Computed values

According to PET-MAD-S 1.6 (machine-learned potential), Zn5HgS5Se (P3m1, no. 156) (remark: without LO-TO splitting) has a highest phonon wavenumber at q = 0 (without LO–TO splitting) of 339 1/cm.
According to LDA, GaAu2Y3 (P4/mmm, no. 123) has a ΔEf of -0.81 eV/atom.
At the GGA-PBEsol level, Ga2AlP2Sb (I-4m2) shows a lowest zone-centre optic mode frequency (negative when imaginary) of 63.12 1/cm.
According to HSE06, HfNbC2 (R3m) has a B0 of 269 GPa.
According to r2SCANh, MgCdZn3S5 (R3m) (-2% uniaxial strain along [1-100]) has a calculated electronic band gap of 2.84 eV.
At the SevenNet-0 (machine-learned potential) level, SeO2 (Ama2, no. 40) (remark: doubtful: it relaxed to a cell whose proportions differ from the given one's by over 8%) shows a mean atomic volume of 16.6 Å3/atom. As measured, SeO2 (P42/mbc) has a volume of 14.75 Å³/atom (286 K, diffraction).
According to PBEsol+DMFT, Pt2NbCd (P4/mmm, no. 123) has a largest persistent d-electron local moment in the paramagnet of 0.108 Bohr magnetons, a largest unscreened (instantaneous) d-shell local moment of 1.725 Bohr magnetons and a mass enhancement factor of 1.075.
At the N12 level, FrBaF3 (R3c) shows a calculated electronic band gap of 5.82 eV.
According to HSE06, AlZn2Pt (P6_3/mmc, no. 194) has a lowest zone-centre optic mode frequency (negative when imaginary) of 58.11 1/cm.
According to r²SCAN, Ga2CdO4 (P-42m, no. 111) (+1.2% equibiaxial strain in (001)) has a mean atomic volume of 14.2 Å3/atom.
At the r²SCAN level, MoCaPb2O6 (C2/m, no. 12) shows a mh* (harmonic average over directions) of 0.753 m0.
According to RPA@r2SCAN, Sc2OS (R-3m) (remark: doubtful: it includes the strain energy of another functional's geometry) has a ΔEf of -2.48 eV/atom.
According to GGA-PBEsol, Cs2ZrCl6 (P-3m1) (+1.5% uniaxial strain along [1-100]) has a strain energy per atom of 0.488 meV per atom and a uniaxial tensile stress (negative in compression) of 0.340 GPa.
According to PET-OMat-S (machine-learned potential), ordered Sn0.75Si0.25O2 (C2/m, no. 12) has a Tr(κL)/3 at 300 K of 14.84 W/(m·K) and a mean κ_lat of the monoisotopic crystal at T = 300 K of 15.25 W/(m·K).
According to r2SCAN+D3(BJ)-ATM, ordered Ca2NCl0.5I0.5 (R-3m, no. 166) (remark: without LO-TO splitting) has a highest phonon wavenumber at q = 0 (without LO–TO splitting) of 499 1/cm.
According to BEEF-vdW, MoW5N6 (P-6m2, no. 187) has a ΔEf of -0.04 eV/atom.
At the GGA-PBEsol level, ordered Cd0.5Zn0.5Sn0.5Ge0.5O2 (Pm, no. 6) shows a mean atomic volume of 14.1 Å3/atom.
At the MACE-MPA-0 (machine-learned potential) level, Mo3PtSe8 (R-3) shows an elastic constant C44 of 62.93 GPa, a ν_VRH of 0.295, a longitudinal sound speed in the polycrystalline material of 4.798 km s⁻¹, an isotropic aggregate VS of 2.586 km s⁻¹ and a ΘD (elastic) of 320.1 K.
According to MS2, AlZnPdRh (P4mm, no. 99) (-1.5% axial strain in the [110] direction) has a calculated electronic band gap of 0.00 eV.
According to MACE-MPA-0 (machine-learned potential), InNa3P2 (Ibam, no. 72) has a lowest zone-centre optic mode frequency (negative when imaginary) of -35.41 1/cm.
According to GGA-PBEsol, Ga2Fr2P2O (C2/m, no. 12) (remark: doubtful) has an ε(0) of 12.7.
According to PET-MAD-S 1.6 (machine-learned potential), AgAuSb (P4/nmm) has a mean atomic volume of 21.6 Å3/atom.
At the GGA-PBEsol level, Cd5BeS4Se2 (Cm, no. 8) shows a B0 of 60 GPa.
According to LDA, GeTe3 (P4/mmm, no. 123) has a mean atomic volume of 28.9 Å3/atom.